Formula; Space group; System; Method; Phonon-induced electrical resistivity parallel to the basal plane at 300 K [uOhm cm]; c-axis ρe-ph at 300 K [uOhm cm]; Electron-phonon coupling constant λ; Mean free path of electrons at 300 K [nm]; measured
Pt (platinum); Fm3̄m, No. 225; +2.25% (111) biaxial strain; PBEsol; 9.023; 7.577; 0.587; 5.703; "unstrained Pt (Fm-3m): resistivity 10.5 μΩ cm (polycrystal, 293 K, handbook value), electron–phonon coupling constant 0.6 (empirical, from tunnelling, Tc and specific heat); unstrained Pt (fcc, Fm-3m): resistivity 9.83 μΩ cm (293 K)"
LaCd2; P6/mmm; -; PBEsol; 63.64; 28.67; 0.713; 3.174; -